Computed values

formula; symmetry; case; theory; remark; highest-frequency Γ mode without LO–TO splitting [cm^-1]; measured
CsInSe2; I4/mcm; -; PET-OMAD-S (machine-learned potential); without LO-TO splitting; 225; -
α-Sn; Fd-3m; -; PET-OMAD-S (machine-learned potential); without LO-TO splitting; 183; Sn (alpha (diamond cubic), Fd-3m): highest zone-centre phonon 196.7 cm⁻¹ (film, 300 K, Raman mapping)
ZnTe; F-43m; at 3 GPa; PET-OMAD-S (machine-learned potential); without LO-TO splitting; 202; ZnTe (zinc blende, F-43m) at ambient pressure: highest zone-centre phonon 177 cm⁻¹ (single crystal, 300 K, off-resonance Raman)
D022 tantalum trialuminide; -; -; DFT (PBEsol); without LO-TO splitting; 360; -
layered perovskite K2MgF4; -; -; DFT (PBEsol); without LO-TO splitting; 485; -
Ru2CuAl; I-4m2; -; DFT (r2SCAN); without LO-TO splitting; 298; -
In2AlP2Sb; I-4m2; -; PET-OMAD-S (machine-learned potential); without LO-TO splitting; 382; -
Al2BAs3; I-4m2; -; DFT (PBEsol); without LO-TO splitting; 582; -